Simulation summary

When tetragonal ordered LaGa0.8Al0.2 (101) (space group P4/mmm) (14.6 Å film) is calculated with optB88-vdW, the vacuum work function is 3.35 eV.

We ran r2SCAN+SOC on tetragonal Ga4GeSb2Te (space group I-42m) (remark: doubtful: it includes the strain energy of another functional's geometry) and found that its E_form is -0.23 eV/atom.

We ran vdW-DF-C09 on a two-dimensional structure of rhombohedral NbBSe (space group R-3m) (1 layer) and found that its vacuum work function is 5.07 eV.

We ran MS1 on monoclinic ordered HfSe0.75S0.25Te (space group Cm) (remark: doubtful: it includes the strain energy of another functional's geometry) and found that its E_form is -1.11 eV/atom.

We ran r2SCAN on trigonal K2SiH6 (11-20) (space group P-3m1) (5.3 Å film) and found that its electron affinity χ is 1.70 eV.

When CoPd2Cu3Sn2 (space group Pmmm) is calculated with PBEsol+DMFT, the long-time d-shell moment in the paramagnet (maximum over sites) is 0.929 μB, the largest instantaneous d-shell magnetic moment is 1.572 μB and the quasiparticle mass enhancement is 1.961.

We ran SevenNet-l3i5 (machine-learned potential) on TiCoAs (space group Pnma) and found that its bulk modulus B is 148 GPa.

When Zn_{Mg}× in monoclinic SrMg2Zn9 (space group C2/m) (36-atom cell) is calculated with HSE06, the DOS near EF (about ±0.4 eV) is 0.252 states/eV per atom.

When orthorhombic Mg2HgSe2Te (space group Cmc21) is calculated with GLLB-SC, the orientationally averaged effective hole mass (harmonic average) is 0.505 m_e.

When hexagonal GdCuO2 (space group P63/mmc) is calculated with HSE06, the theoretical width of the largest electronic gap close to EF is 3.835 eV, the theoretical energy gap between occupied and unoccupied states is 3.835 eV and the maximum spin magnetic moment on a single atom is 6.837 μB.

When tetragonal Cr2Rh3Zn (110) (space group P4/mmm) (8.5 Å film) is calculated with HSE06 (remark: doubtful), the vacuum work function is 4.42 eV.

We ran PBEsol on Ag_{Ni} (site 3 of 3) in monoclinic Pt6Ni5Si (space group C2/m) (1 in 15) and found that its spin polarization near the Fermi level is -32.72 % and its maximum spin magnetic moment on a single atom is 0.698 μB.

We ran PBEsol on Bi_{Cu}× in tetragonal Pd9Cu2Bi (space group P4/mmm) (24-atom cell, from the pure elements) and found that its ΔEf is -0.59 eV.

We ran PBEsol+DMFT on the (0001) surface of Rh4NiSi2 (space group R-3m) (13.1 Å film) and found that its long-time d-shell moment in the paramagnet (maximum over sites) is 0.419 μB, its largest instantaneous d-shell magnetic moment is 1.194 μB and its quasiparticle mass enhancement is 1.578.

When a (001) surface slab of HfSi (about 8 Å thick, with Pt for the outermost Hf) is calculated with LDA, the vacuum work function is 5.04 eV.

When beta-KSiH3 is calculated with HSE06, the unit-cell edge length a is 8.838 Å, the length of lattice vector b is 5.411 Å and the unit-cell parameter c is 6.860 Å. Experiment gives KSiH3 (Pnma) a = 8.8, b = 5.416, c = 6.823 Å (diffraction, on the paper's own axes).

When hexagonal Zr3MnAl3Si2 (10-10) (space group P-62m) (11.4 Å film) is calculated with SevenNet-l3i5 (machine-learned potential), the E_surf is 1.80 J/m2.

We ran PBEsol on trigonal MgBe2P2 (11-20) (space group P-3m1) (9.1 Å film) and found that its electron affinity χ is 4.01 eV.

When hexagonal Y2NiAs2 (11-20) (space group P63/mmc) (6.1 Å film) is calculated with HSE06, the theoretical electronic band gap is 0.52 eV.

We ran PBEsol on orthorhombic MnCoGe (010) (space group Pnma) (5.6 Å film) and found that its net magnetization is 1.37 Bohr magnetons per atom.

We ran PBEsol on V_{Ni}× in tetragonal Rh5Ni2 (space group I4/mmm) (35-atom cell) and found that its DOS near EF (about ±0.4 eV) is 1.550 states/eV per atom, its spin polarization near the Fermi level is -8.59 %, its total spin moment ms of the cell is 5.088 μB and its maximum spin magnetic moment on a single atom is 0.520 μB.

We ran revPBE0 on Bi_{Sb} in monoclinic ordered In0.75Al0.25P0.75Sb0.25 (space group Pm) (1 in 4) and found that its theoretical width of the largest electronic gap close to EF is 1.101 eV and its theoretical energy gap between occupied and unoccupied states is 1.101 eV.

We ran rVV10 on triclinic BiSb3P4S4 (space group P1) and found that its atomic volume is 27.2 Å³/atom.

We ran MS0 on orthorhombic BeZn2Te3 (100) (space group Imm2) (4.2 Å film) and found that its ionisation energy is 5.62 eV.